Computed values

compound  space group  case  measured  functional  remark  result
TiRuNi3Al3  Amm2  +0.8% uniaxial strain along [100]  -  MS0  -  density of states within about 0.2 eV of the Fermi energy 0.602 states/eV per atom
TaNiSi₃  Cmmm  -  -  GGA-PBEsol  -  volume 14.0 Å^3/atom
rock-salt ZnS  Fm-3m  -  -  PET-OMAD-S (machine-learned potential)  -  energy relative to the P63mc phase 269.5 meV atom⁻¹
SrRu2Ga5  Immm  -  -  HSE12s  -  calculated band gap Eg 0.00 eV
C₄H₆O₂  P2₁/c  at p = 1.5 GPa  C4H6O2 (P21/c): a = 3.806, b = 10.484, c = 11.629 Å (single crystal, 123 K, single-crystal X-ray diffraction, on the paper's own axes)  HSE06+D3  -  unit cell dimension a 7.882 angstrom; unit cell dimension b 9.882 angstrom; unit cell dimension c 9.703 angstrom; volumetric mass density 1.518 g/cc; mean nearest-neighbour distance 1.129 angstrom; shortest C nearest-neighbour distance 1.084 angstrom
NaHTe  P2₁/m  -  -  DFT-LDA  -  hole effective mass mh* harmonically averaged over directions 0.542 m_e
TiTa2Mo  F-43m  -  -  EAM (force field)  -  Debye temperature from elastic wave velocities 313.7 K
Cu₅Fe  Cmmm  -  -  GGA-PBEsol  without LO-TO splitting  highest optical phonon frequency at Γ 266 1/cm
VAg₂  C2/m  -  -  GGA-PBEsol  -  volume 15.9 Å^3/atom
NbOBrI₂  C2/m  biaxially strained by +1% in the (010) plane  -  r2SCAN+D3(BJ)  -  volume 30.0 Å^3/atom
Ge₃Si₃C₂  Pmm2  uniaxial strain ∥ [001]: -3.6%  -  r²SCAN  -  volume 15.6 Å^3/atom
PbGa2Se2Te2  Cccm  on the lattice of BaGa2Se2Te2  -  GGA-PBEsol  -  mean nearest-neighbour distance 2.638 angstrom; mean distance between the lead site and the 8 closest atoms 3.424 angstrom